DFT results

NbTiCN in No. 160, Ti-site Zr, on 1 of 7 sublattice sites; DFT-r2SCAN (remark: doubtful: it includes the strain energy of another functional's geometry); energy of substitution: 0.21 eV
β-H2CdO2, 2D sheet, 4-layer; HSE06@PBE; calculated VBM–CBM gap: 3.45 eV; vs measured: H2CdO2 (P-3m1): band gap 4.45 eV (nanostructure, 40 nm, optical absorption)
SnSiO4 in P-421m, (100) surface, 6.8 Å film; HSE06@PBE; calculated lowest direct band-gap energy E_dir: 3.703 eV
HfSSe, neutral Hf monovacancy in a sheet, +2.4% in-plane biaxial strain, 36-atom supercell; DFT-PBEsol (remark: doubtful: the moment doesn't fit the electron count, so bands are partly filled on this k-mesh); net spin magnetic moment per cell: 1.5 μ_B; maximum local spin moment: 0.215 μ_B
Pb2SeTe in R-3m, (11-20) surface, 4.5 Å film; DFT-PBE; conduction band minimum below the vacuum level: 3.46 eV
Ga4InSb5 in No. 8, neutral H interstitial defect, 30 atoms per supercell; DFT-PBEsol; largest atomic shift in the host crystal: 0.556 Å
ZrHf2S6 in No. 148, 2D sheet, 2-layer; HSE06@PBE; calculated VBM–CBM gap: 2.04 eV
Mo2S3Se in Cm, sheet, 1 layer; DFT (LDA); calculated lowest direct band-gap energy E_dir: 1.694 eV
alpha-MoCl3 in C2/m; HSE06@PBE; calculated width of the largest electronic gap close to EF: 2.773 eV; calculated energy of the lowest unoccupied state relative to the highest occupied state: 2.773 eV; maximum local spin moment: 1.539 μ_B
(100) GaAl2PAs2 surface in No. 44, film thickness 9.9 Å; DFT-PBEsol; surface formation energy: 0.83 J m⁻²
Ca2AsP5 in No. 8; DFT-r2SCAN; D_calc: 3.092 g/cm^3; mean distance to the closest neighbouring atom: 2.394 Å; a-axis length: 8.746 Å; lattice parameter b: 7.307 Å; lattice constant c: 5.655 Å; lattice angle β of the conventional cell: 112.9 degrees
AlZr3Ti2 in No. 155, neutral Ti on the Zr site, 24-site supercell, all Δμ = 0 relative to the elemental phases; DFT-PBE (remark: doubtful: it includes the strain energy of another functional's geometry); formation enthalpy: -0.22 eV